DFT results

formula, space group, system, method, remark, result, measured
LiMnPO4, Pnma, -, DFT-PBEsol, -, calculated direct band gap 2.37 eV, -
Al3Pt2, P-3m1, -, vdW-DF3-opt2, -, unit-cell edge length a 4.213 Å; unit-cell parameter c 5.226 Å, a = 4.209 Å (hexagonal)
calcite CaCO3, R-3c, -, r²SCAN+rVV10, -, volume 12.1 Å³ per atom, "volume = 12.25 Å³/atom (297 K, diffraction)"
ilmenite-type nickel(II) titanate, -, -, MS2, in its own antiferromagnetic order, net magnetization 0.00 μB/atom, "saturation moment per atom = 0.446 μB (in a saturating field, 1.5 K, pulsed-field magnetisation)"
Hg3Tl2S4, C2/c, -, OFR2, -, unit-cell edge length a 11.598 Å; lattice constant b 6.696 Å; unit-cell parameter c 13.082 Å; lattice angle β 114.68 °, -
GaN (gallium(III) nitride), -, -, HSE06+D3, -, maximum Gamma-point phonon wavenumber with the LO-TO correction 772 cm⁻¹, "zone-centre LO phonon = 741 cm⁻¹ (E1, Raman)"
L12 Ni3Fe, Pm-3m, -, MS2, -, orientation-averaged shear modulus G 102 GPa; orientation-averaged Young's modulus 265 GPa; isotropic Poisson's ratio 0.294; elastic constant C11 297 GPa; elastic constant C12 173 GPa; elastic constant C13 173 GPa, "C11 = 246 GPa (298 K), C12 = 148 GPa (298 K)"
ZrGeTe4, Cmc2_1, -, DFT-HSE06, -, volume 31.7 Å³ per atom, "volume = 29.04 Å³/atom (150 K, diffraction)"
BiVO8Se2, P2_1/c, -, r²SCAN+rVV10, -, ΔE_f -1.48 eV per atom, -
orthorhombic cadmium orthostannate, -, -, vdW-DF-cx, -, calculated direct band gap 0.54 eV, -
In3Gd, Pm-3m, -, "BEEF-vdW, with its ensemble's spread", -, ΔE_f -0.41 eV per atom, -
Hg3AsS4Cl, P6_3mc, r²SCAN-relaxed geometry, DD-r²SCANH with spin-orbit coupling, -, calculated energy band gap 2.62 eV, "optical gap = 2.41 eV (taken as an indirect gap, at room temperature, from a Tauc plot of absorption, on a single crystal)"
spinel magnesium chromite, -, -, optB88-vdW, -, Cr spin moment 2.35 μB, "ordered moment = 2.63 μB (for Cr, 4.2 K)"
Au2V, Cmcm, -, DFT (LDA), -, volume 15.2 Å³ per atom, volume = 15.93 Å³/atom (diffraction)
SrFe2As2 (Sr-122), I4/mmm, -, LAK, -, unit-cell edge length a 4.028 Å; unit-cell parameter c 13.020 Å, "a = 3.92, c = 12.36 Å (tetragonal, 298 K)"
YbNaS2, R-3m, -, HSEsol, -, calculated energy band gap 2.16 eV, band gap = 2.7 eV (optical absorption)
SeCl4 (selenium tetrachloride), C2/c, -, r²SCAN0, -, volume 29.1 Å³ per atom, volume = 27.18 Å³/atom (diffraction)
half-Heusler SnPtHf, -, -, "PET-OMat (a learned potential that was trained on PBE), at its own relaxed structure and not DFT's", -, volume 21.6 Å³ per atom, volume = 20.94 Å³/atom (diffraction)
Mg10Si3O18H4, Pnn2, -, PBE+D3, -, bulk modulus 145 GPa, "Mg10Si3O18H4 (superhydrous phase B, Pnnm): bulk modulus = 132 GPa (300 K)"
CoSc2, I4/mcm, -, DFT-PBEsol, -, unit-cell edge length a 6.212 Å; unit-cell parameter c 5.550 Å, "a = 6.374, c = 5.616 Å (CuAl2 type)"
ErPdBi, F-43m, -, optB88-vdW, -, orientation-averaged shear modulus G 37.0 GPa; orientation-averaged Young's modulus 97.0 GPa; isotropic Poisson's ratio 0.309; elastic constant C11 130 GPa; elastic constant C12 62.1 GPa; elastic constant C13 62.1 GPa, "Young's modulus = 110 GPa (half-Heusler, polycrystal, spark plasma sintered, PEM)"
Ce6Si4S17, P-1, -, DFT-r2SCAN, -, cohesion energy 5.16 eV per atom, -
B11 AuTi, -, -, DFT-PBEsol, -, volume 16.4 Å³ per atom, AuTi (Pm-3m): volume = 17.23 Å³/atom (diffraction)
SnGeS3, P2_1/c, -, DFT (LDA), -, calculated direct band gap 1.46 eV, band gap = 2.23 eV